With PBEsol, we obtain for PdCo₈ (I4/mmm, no. 139) (+3% biaxial strain in the (001) plane) (remark: without LO-TO splitting) a maximum zone-center phonon frequency (no LO-TO splitting) of 268 cm-1. Calculations on Li₂Cu (I4/mmm, no. 139) (on the lattice of Ag2Cu) with r2SCAN (remark: without LO-TO splitting) yield a maximum zone-center phonon frequency (no LO-TO splitting) of 336 cm-1. Calculations on Ta₅Rh (P4/mmm, no. 123) (-2% biaxial strain in the (001) plane) with PET-OMat-S (machine-learned potential) (remark: without LO-TO splitting) yield a maximum zone-center phonon frequency (no LO-TO splitting) of 186 cm-1. With r2SCAN, we obtain for Ti2Pb (Cmcm) (remark: without LO-TO splitting) a maximum zone-center phonon frequency (no LO-TO splitting) of 255 cm-1. With HSE06, we obtain for LaAu₂Zn₂ (I4/mmm, no. 139) (+1.5% uniaxial strain along [001], other dimensions held) (remark: without LO-TO splitting) a maximum zone-center phonon frequency (no LO-TO splitting) of 152 cm-1. Calculations on Hg2SeS (C2/m) (on the lattice of Pb2SeS) with r2SCAN (remark: without LO-TO splitting) yield a maximum zone-center phonon frequency (no LO-TO splitting) of 334 cm-1. Calculations on wurtzite CdTe (-1% uniaxial strain along [0001]) with bond-order (force field) (remark: without LO-TO splitting) yield a maximum zone-center phonon frequency (no LO-TO splitting) of 186 cm-1. In experiments on unstrained CdTe (F-43m), the highest zone-centre phonon is 141 cm⁻¹ (Raman scattering). With HSE06, we obtain for Mg₂Pb₃S₃Se₂ (R3̄m, no. 166) (-1% biaxial strain in the (10-10) plane) (remark: without LO-TO splitting) a maximum zone-center phonon frequency (no LO-TO splitting) of 307 cm-1. Calculations on Hg₃MgSe₄ (R3m, no. 160) with PBEsol (remark: without LO-TO splitting) yield a maximum zone-center phonon frequency (no LO-TO splitting) of 277 cm-1. With PBEsol, we obtain for InRuAs (P6̄2m, no. 189) (remark: without LO-TO splitting) a maximum zone-center phonon frequency (no LO-TO splitting) of 225 cm-1. With r2SCAN, we obtain for Al₂S₃ (Pbcn, no. 60) (remark: without LO-TO splitting) a maximum zone-center phonon frequency (no LO-TO splitting) of 441 cm-1. Calculations on ZrAlSe (P4/nmm, no. 129) (on the lattice of ZrGaSe) with SevenNet-0 (machine-learned potential) (remark: without LO-TO splitting) yield a maximum zone-center phonon frequency (no LO-TO splitting) of 379 cm-1. With HSE06, we obtain for MgTiCuZn (F4̄3m, no. 216) (at 5 GPa) (remark: without LO-TO splitting) a maximum zone-center phonon frequency (no LO-TO splitting) of 306 cm-1. With r²SCAN+D3(BJ), we obtain for 1T-SnSe₂ (P3̄m1, no. 164) (remark: without LO-TO splitting) a maximum zone-center phonon frequency (no LO-TO splitting) of 251 cm-1. With HSE06, we obtain for Pt₃Au₂Cu (P3̄m1, no. 164) (remark: without LO-TO splitting) a maximum zone-center phonon frequency (no LO-TO splitting) of 231 cm-1. Calculations on V3MoSi2 (Fmm2) with PBEsol (remark: without LO-TO splitting) yield a maximum zone-center phonon frequency (no LO-TO splitting) of 515 cm-1. With PET-OMat-S (machine-learned potential), we obtain for Pt₅Pb₃ (Cmmm, no. 65) (on the lattice of Rh5Pb3) (remark: without LO-TO splitting) a maximum zone-center phonon frequency (no LO-TO splitting) of 167 cm-1. With r2SCAN, we obtain for MgGaAlO₄ (Imma, no. 74) (on the lattice of MgInAlO4) (remark: without LO-TO splitting) a maximum zone-center phonon frequency (no LO-TO splitting) of 642 cm-1. Calculations on TaRu₅Al₄ (P4/mmm, no. 123) with PBEsol (remark: without LO-TO splitting) yield a maximum zone-center phonon frequency (no LO-TO splitting) of 361 cm-1. Calculations on anti-CdCl2-type Y₂C (+4.5% shear strain between [11-20] and [1-100]) with HSE06 (remark: without LO-TO splitting) yield a maximum zone-center phonon frequency (no LO-TO splitting) of 409 cm-1. Calculations on Ba₂MgF₆ (I4/mmm, no. 139) (+0.75% biaxial strain in the (001) plane) with r2SCAN (remark: without LO-TO splitting) yield a maximum zone-center phonon frequency (no LO-TO splitting) of 562 cm-1. Calculations on B2AsN (P-4m2) (at 8 GPa) with LDA (remark: without LO-TO splitting) yield a maximum zone-center phonon frequency (no LO-TO splitting) of 873 cm-1. With PBEsol, we obtain for Mg₂Pd₃Sn (P3̄m1, no. 164) (remark: without LO-TO splitting) a maximum zone-center phonon frequency (no LO-TO splitting) of 270 cm-1. Calculations on kesterite-type Cu₂ZnSnS₄ (+3% uniaxial strain along [001], other dimensions held) with HSE06 (remark: without LO-TO splitting) yield a maximum zone-center phonon frequency (no LO-TO splitting) of 343 cm-1. In the lab, unstrained Cu2ZnSnS4 (I-4) shows a highest zone-centre phonon of 352 cm⁻¹ (single crystal, polarised Raman scattering). With SevenNet-0 (machine-learned potential), we obtain for Al₅P₃O₃ (Pmm2, no. 25) (remark: without LO-TO splitting) a maximum zone-center phonon frequency (no LO-TO splitting) of 913 cm-1. With r²SCAN+D3(BJ), we obtain for Sc₂CF₂ (R3̄m, no. 166) (+2.25% biaxial strain in the (0001) plane) (remark: without LO-TO splitting) a maximum zone-center phonon frequency (no LO-TO splitting) of 656 cm-1. With PBEsol, we obtain for Hg₅S₄Te (I4̄m2, no. 119) (remark: without LO-TO splitting) a maximum zone-center phonon frequency (no LO-TO splitting) of 257 cm-1. With PBEsol, we obtain for Pt₅SnP (P4/mmm, no. 123) (remark: without LO-TO splitting) a maximum zone-center phonon frequency (no LO-TO splitting) of 355 cm-1. With HISS, we obtain for PbGeP₂ (I4̄2d, no. 122) (remark: without LO-TO splitting) a maximum zone-center phonon frequency (no LO-TO splitting) of 405 cm-1. Calculations on PtSBr2 (P21/m) with rVV10 (remark: without LO-TO splitting) yield a maximum zone-center phonon frequency (no LO-TO splitting) of 362 cm-1. With PBEsol, we obtain for Pt₄Pd₃Si (I4/mmm, no. 139) (+3.38% shear strain between [110] and [001]) (remark: without LO-TO splitting) a maximum zone-center phonon frequency (no LO-TO splitting) of 259 cm-1. Calculations on BaSiF₆ (R3̄m, no. 166) (+1% uniaxial strain along [0001]) with HISS (remark: without LO-TO splitting) yield a maximum zone-center phonon frequency (no LO-TO splitting) of 735 cm-1.